tetragonal lithium titanium silicate [P4/nmm, No. 129] / DFT (PBEsol) / electron effective mass m*: 2.00 m_e
monoclinic Ge2Sb2SeTe4 [Cm, No. 8] / DFT (PBEsol) / shortest Sb–neighbor distance in the first coordination shell: 2.906 Å / maximum distance from Sb to its first-shell neighbors: 3.133 Å
trigonal HgZn2SeTe2 [P3m1, No. 156], (0001) plane strained biaxially by -1.2% / Stillinger-Weber (force field) / V/N: 28 Å3/atom
tetragonal SmZnSi [P4/nmm, No. 129], uniaxial strain ε = -3% along [100] / SevenNet-0 (machine-learned potential) / total energy per atom referenced to zero strain: 2.961 meV/atom / uniaxial normal stress (compression negative): -1.558 GPa
4H-zinc(II) sulfide / DFT (PBE) (remark: doubtful: it includes the strain energy of another functional's geometry) / formation energy: -0.8 eV atom⁻¹; vs expt.: ZnS (phase not stated): formation enthalpy = -206 kJ/mol (298 K)
monoclinic CdSn5S6 [Pm, No. 6] / r2SCAN+rVV10 / calculated E_gap: 0.7 eV
cubic ruthenium diselenide [Pa-3, No. 205] / SCAN / calculated E_gap: 0.5 eV; vs expt.: band gap = 0.76 eV (single crystal, optical absorption)
tetragonal Si2CGe [P-4m2, No. 115] / WC / calculated E_gap: 0.0 eV
tetragonal ordered Zr0.5Ti0.5O2 [I-4m2, No. 119] / hybrid DFT (HSE06) / calculated smallest valence-to-conduction band gap at the same k-point: 4.155 eV; vs expt.: Zr0.5Ti0.5O2 (alloy, Pbcn): band gap = 3.65 eV (diffuse reflectance at room temperature)
trigonal Mo4S3Se4Te [P3m1, No. 156] / rev-vdW-DF2 / hole effective mass m_h* harmonically averaged over directions: 1.132 m_e
orthorhombic Pd2NiBi [Pmma, No. 51] / DFT (PBE) / largest on-site spin moment: 0.000 μ_B
monoclinic nickel metavanadate [C2/m, No. 12] / DFT (PBEsol) / V/N: 12 Å3/atom; vs expt.: NiV2O6 (P-1): volume = 10.88 Å³/atom (diffraction)
orthorhombic Cs3Cl2Br [Immm, No. 71], uniaxial strain ε = -2.4% along [100] / DFT (PBEsol) / V/N: 43 Å3/atom
HgSnBr6, sheet / DFT (PBE) / electron effective mass m*: 1.34 m_e
2H-SnS2 [P-3m1] / PBE+D3 / V/N: 23 Å3/atom
beta-tridymite SiO2 [P63/mmc], +2.4% uniaxial strain along [11-20], other dimensions held / PET-OMAD-S (machine-learned potential) / total energy per atom referenced to zero strain: 6.658 meV/atom / uniaxial normal stress (compression negative): 5.143 GPa